Simulation summary

NiVO4 in P2/c; SevenNet-0 (machine-learned potential); V/N: 10 Å^3/atom
monoclinic Co5Ru2 in No. 12; PBEsol; V/N: 11 Å^3/atom
orthorhombic C7GeSi6 in No. 44; r2SCAN; V/N: 11 Å^3/atom
rhombohedral S6Se2TiZr3 in No. 166; vdW-DF2; V/N: 25 Å^3/atom
trigonal Bi2FeO9Sr3 in No. 164; HSE06; V/N: 14 Å^3/atom
orthorhombic Au5FePtRu in No. 25; PBEsol; V/N: 16 Å^3/atom
cubic Li3MgO in No. 221; OFR2; V/N: 14 Å^3/atom
Hf2NbMn3 in R-3m; optPBE-vdW; V/N: 16 Å^3/atom
Xe in P63/mmc, -1.2% biaxial strain in the (0001) plane; LDA; V/N: 48 Å^3/atom
CaCu4P2 in R-3m; PBEsol; V/N: 14 Å^3/atom
tetragonal GaNiZr4 in No. 124; PBEsol; V/N: 19 Å^3/atom
B19 IrW in No. 51; vdW-DF3-opt1; V/N: 15 Å^3/atom; vs observed: volume 14.78 Å³/atom (diffraction)
VMnPt4Al2 in P4mm; PBEsol; V/N: 14 Å^3/atom
Zr2Hf2PtSe10 in P3m1, -1.5% uniaxial strain along [11-20]; r2SCAN+rVV10; V/N: 24 Å^3/atom
Ba2Sc2O5 in Pbam; r2SCAN; V/N: 16 Å^3/atom
rhombohedral Cs2LuScSe4 in No. 166; PBEsol; V/N: 29 Å^3/atom
CsClF2 in R-3m; PBEsol; V/N: 29 Å^3/atom
rhombohedral PtTi in No. 166; MEAM (force field); V/N: 16 Å^3/atom; vs observed: PtTi (Pm-3m): volume 16.26 Å³/atom (diffraction)
Y2Co6Al3B in P-6m2, -2% uniaxial strain along [0001]; HSE06 (remark: doubtful); V/N: 15 Å^3/atom
rhombohedral S2Se2Sn5Te in No. 160, at a pressure of 2 GPa; r2SCAN; V/N: 26 Å^3/atom
orthorhombic SSe4TeZn6 in No. 21; PBEsol; V/N: 23 Å^3/atom
Sr2PdAg in P4/mmm; HSE06; V/N: 29 Å^3/atom
B20 GeRu, +1.5% uniaxial deformation along [001]; r2SCAN; V/N: 14 Å^3/atom
tetragonal Al12AuPtSr2 in No. 139; PBEsol; V/N: 20 Å^3/atom
monoclinic HgPb2S5Sn2 in No. 8, biaxially strained by +0.5% in the (001) plane; PET-OMat-S (machine-learned potential); V/N: 27 Å^3/atom
cubic hafnium oxysulfide in No. 198, -1.5% uniaxial deformation along [001]; PBEsol; V/N: 15 Å^3/atom
triclinic C4H4O2 in No. 2; HSE06+D3; V/N: 10 Å^3/atom; vs observed: volume 10.54 Å³/atom (154 K, diffraction)
NbRu2Al in Fm-3m; PBEsol; V/N: 14 Å^3/atom; vs observed: volume 14.43 Å³/atom (diffraction)
tetragonal BaBiFSe2 in No. 129; HSE06; V/N: 27 Å^3/atom
tetragonal CoO6OsSr2; PBEsol; V/N: 12 Å^3/atom
tetragonal Co3Si5W in No. 119, biaxially strained by +1.6% in the (001) plane; HSE06; V/N: 13 Å^3/atom
Sc6Zn6SnSi2 in C2/m; r2SCAN; V/N: 18 Å^3/atom